Simulation summary

LAK predicts that mullite-type Bi2Fe4O9 has an a of 8.107 Å, a cell parameter along the b axis of 8.548 Å and a cell parameter along the c axis of 6.061 Å. In experiments on Bi2Fe4O9 (Pbam), a = 7.976, b = 8.444, c = 6.006 Å (orthorhombic Pbam, 300 K, neutron powder diffraction, on the paper's own axes).